First-principles data

## CdSnS₃ (space group R3m)
PBE+D3 results
electronic density of states near the Fermi level (within about 0.2 eV): 0.240 states/eV per atom

## RbScFeN₂ (space group P-4m2)
GGA-PBEsol results
remark: not the ground state
electronic density of states near the Fermi level (within about 0.2 eV): 0.665 states/eV per atom
spin polarization ratio near the Fermi energy: -64.92 %
maximum site-projected spin moment: 2.130 μ_B

## TaNbRh₆ (space group P4/mmm)
PW91 results
electronic density of states near the Fermi level (within about 0.2 eV): 0.544 states/eV per atom

## NbSSe, 2D sheet, biaxially strained in plane by -1.5%
GGA-PBEsol results
electronic density of states near the Fermi level (within about 0.2 eV): 0.871 states/eV per atom
energy relative to the unstrained structure: 7.009 meV atom⁻¹
average in-plane stress σ_2D (+ tensile, − compressive): -2.203 N/m

## Pb₄Bi₂PN (space group Amm2)
GGA-PBE results
electronic density of states near the Fermi level (within about 0.2 eV): 0.521 states/eV per atom

## Pd₂Au₃In₂Si₃ (space group P2/m)
GGA-PBE results
electronic density of states near the Fermi level (within about 0.2 eV): 0.294 states/eV per atom

## SrRu₂As₂ (space group I4/mmm), -2% [100] uniaxial strain
LDA results
electronic density of states near the Fermi level (within about 0.2 eV): 0.355 states/eV per atom
energy relative to the unstrained structure: 3.814 meV atom⁻¹
applied uniaxial stress (σ > 0 for tension): -2.755 GPa

## In₂Al₂AsSb₃ (space group Imm2)
r²SCAN results
electronic density of states near the Fermi level (within about 0.2 eV): 0.437 states/eV per atom

## Co (space group Fm-3m)
GGA-PBEsol results
electronic density of states near the Fermi level (within about 0.2 eV): 1.141 states/eV per atom
average Fermi velocity: 3.750 10⁵ m/s
spin polarization ratio near the Fermi energy: -73.99 %
Hill-averaged shear modulus G_H: 115.3 GPa
polycrystalline Young's modulus (Hill): 298.9 GPa
elastic stiffness coefficient c11: 333.7 GPa
expt.: Young's modulus 199.7 GPa (β (fcc), 298 K), C11 225 GPa (298 K); Co (P63/mmc): shear modulus 80 GPa (298 K)

## Ti₂WC₃ (space group I4/mmm)
AM05 results
electronic density of states near the Fermi level (within about 0.2 eV): 0.359 states/eV per atom

## BPTe4 (space group I222)
PBEsol+D3 results
electronic density of states near the Fermi level (within about 0.2 eV): 0.296 states/eV per atom

## Zn₃Ge₂ (space group P4/mbm), under 4 GPa pressure
LDA results
electronic density of states near the Fermi level (within about 0.2 eV): 0.353 states/eV per atom

## AgSbTe₂ (space group R-3m)
PBEsol+D3(BJ) results
electronic density of states near the Fermi level (within about 0.2 eV): 0.245 states/eV per atom

## Ge₂Ga₂Te₅ (space group P-3m1), at the lattice parameters of Ge₂Sb₂Te₅
rVV10 results
remark: doubtful
electronic density of states near the Fermi level (within about 0.2 eV): 0.431 states/eV per atom

## TaV₂NbSi₄ (space group Pmmm), under 4 GPa pressure
GGA-PBE results
electronic density of states near the Fermi level (within about 0.2 eV): 0.620 states/eV per atom

## L10 FePt (space group P4/mmm)
r²SCAN results
electronic density of states near the Fermi level (within about 0.2 eV): 0.568 states/eV per atom
average Fermi velocity: 5.864 10⁵ m/s
spin polarization ratio near the Fermi energy: -49.00 %
maximum site-projected spin moment: 3.162 μ_B
expt.: ordered moment 2.8 μB (for Fe, by neutron diffraction, on a bulk sample)

## Ti₂CuAl (space group P4/mmm)
r²SCAN results
electronic density of states near the Fermi level (within about 0.2 eV): 0.934 states/eV per atom

## TaP (space group P-62m)
r²SCAN+SOC results
electronic density of states near the Fermi level (within about 0.2 eV): 0.319 states/eV per atom

## La₂MnCoSi₂ (space group P-4m2)
PW91 results
electronic density of states near the Fermi level (within about 0.2 eV): 0.897 states/eV per atom
spin polarization ratio near the Fermi energy: -43.08 %
maximum site-projected spin moment: 1.220 μ_B

## Mo4Al2CN (space group P-3m1)
MS2 results
electronic density of states near the Fermi level (within about 0.2 eV): 0.817 states/eV per atom

## HfZrN (space group Cmmm), -3.6% (100) biaxial strain, out-of-plane dimension fixed
GGA-PBE results
electronic density of states near the Fermi level (within about 0.2 eV): 0.456 states/eV per atom
energy relative to the unstrained structure: 65.94 meV atom⁻¹
mean biaxial stress (tension positive): -19.99 GPa

## CuPt-ordered Ga₂AsSb
LDA+SOC results
electronic density of states near the Fermi level (within about 0.2 eV): 0.041 states/eV per atom

## Pb₂MgSn₂Te₅ (space group P4mm), at the lattice parameters of Pb₂CdSn₂Te₅
GGA-PBEsol results
remark: doubtful
electronic density of states near the Fermi level (within about 0.2 eV): 0.289 states/eV per atom

## Sn₈SiC (space group Imm2)
GGA-PBE results
electronic density of states near the Fermi level (within about 0.2 eV): 0.231 states/eV per atom